cubic Ni2ZnSi in Fm-3m was studied in DFT (r2SCAN), where its formation energy per atom equals -0.37 eV/atom.

Within DFT (r2SCAN), monoclinic Co6NbTe3 in P2_1/m is found to have a D_calc of 7.52 g/cm³, a formation energy ΔEcp relative to the most competing phases of 266 meV per atom, a cohesive energy of 4.10 eV/atom and a DOS at the Fermi level of 0.32 per eV per atom.

alpha-Ga2O3 in R-3c was studied in HSE06 with spin-orbit coupling where it matters, where its electron band mass equals 0.26 m₀. As measured, Ga2O3 (alpha (corundum, rhombohedral), R-3c) has an electron mass of 0.297 m_e (film, in the basal plane, infrared ellipsometry).

Within DFT (r2SCAN), monoclinic Mg7Ti10N18 in C2 is found to have a magnetization M of 0.00 μB per atom.

orthorhombic HfCd in Cmcm was studied in DFT (PBEsol), where its average volume per atom equals 20.9 Å³/atom.

rhombohedral Ag3Nb4O12 in R-3 was studied in a learned potential, on slabs that it relaxed and DFT didn't, where its ⟨γ⟩_Wulff (MLIP-relaxed slabs, not DFT-relaxed) equals 0.70 J/m², its Wulff area fraction of the main facet family from slabs relaxed with a machine-learning potential but not with DFT equals 43 %, its flatness of the equilibrium crystal shape from slabs relaxed with a machine-learning potential rather than DFT equals 1.51, its equilibrium morphology elongation (slabs optimised with an ML potential, not with DFT) equals 1 and its sphericity Ψ of the Wulff construction from slabs optimized with a machine-learned interatomic potential and not with DFT equals 0.87.

Within DFT (r2SCAN), the (102) surface of ThV2Si2N in P4/mmm is found to have a surface energy σ of 1.81 J/m².

Within r²SCAN+rVV10, triclinic Ge34Sb5 in P-1 is found to have an average volume per atom of 24.1 Å³/atom.

monoclinic Pb3Pt2Sn3O16 in P2 was studied in HSEsol, where its formation energy per atom equals -1.10 eV/atom.

KCu3Rh6O12 in P-62m was studied in DFT (r2SCAN), where its mean specific surface energy of the Wulff polyhedron equals 0.65 J/m², its area fraction of the dominant facet family in the Wulff shape equals 61 %, its equilibrium morphology flatness equals 3.18, its elongation of the equilibrium crystal habit equals 1, its Wadell sphericity of the Wulff polyhedron equals 0.73 and its E_form (5 nm NP) equals -0.841 eV/atom.

orthorhombic ZnInAlO4 in Cmcm was studied in hybrid DFT (HSE06), where its calculated Eg equals 3.34 eV.

tetragonal BiCuBr4 in I4_1/a was studied in hybrid DFT (HSE06), where its calculated Eg equals 2.38 eV.

BiAl(BO3)2 in R-3 was studied in hybrid DFT (HSE06), where its calculated minimum direct band gap equals 5.80 eV, its calculated SOC-corrected band gap equals 4.48 eV and its D_calc equals 5.77 g/cm³.

cubic MnPd7 in Fm-3m was studied in DFT (r2SCAN), where its G-modulus equals 58 GPa and its Young's modulus (Y) equals 157 GPa.

The (0001) face of trigonal CaRh3Te6 in P-31m was studied in DFT (r2SCAN), where its electron work function equals 3.19 eV.

Within DFT (r2SCAN), orthorhombic KTi2N3 in Cmc2_1 is found to have an average volume per atom of 14.6 Å³/atom.

Within DFT (r2SCAN), interstitial H in LaTi6N9 in P-31m is found to have a relaxation volume of one H interstitial of 0.1 Å^3 and a change in total magnetic moment of the cell on adding one H atom of 0.00 μ_B.

Within DFT (r2SCAN), NaLiAl2TiSi3O12 in P21 is found to have an average volume per atom of 11.1 Å³/atom.

Within r²SCAN+rVV10, GaAlS3 in R3m is found to have a D_calc of 3.28 g/cm³, a formation energy ΔEcp relative to the most competing phases of 6 meV per atom and a cohesive energy of 4.24 eV/atom.

PbCl4 in C2/c was studied in r²SCAN+rVV10, where its magnetization M equals 0.00 μB per atom.

Within DFT (r2SCAN), tetragonal ZrSn3O8 in P-42_1m is found to have a formation energy per atom of -2.30 eV/atom.

Within r²SCAN+rVV10, the (11-20) surface of Tl7Pb15Bi5O in R3m (remark: perhaps lowered by a distortion) is found to have a surface energy σ of 0.46 J/m².

The (0001) face of rhombohedral GeSb in R3m was studied in DFT (r2SCAN), where its surface energy σ equals 0.13 J/m².

Within r²SCANh, TlAgZn7Be7S16 in Cm is found to have a calculated SOC-corrected band gap of 2.04 eV and a formation energy ΔEcp relative to the most competing phases of 70 meV per atom.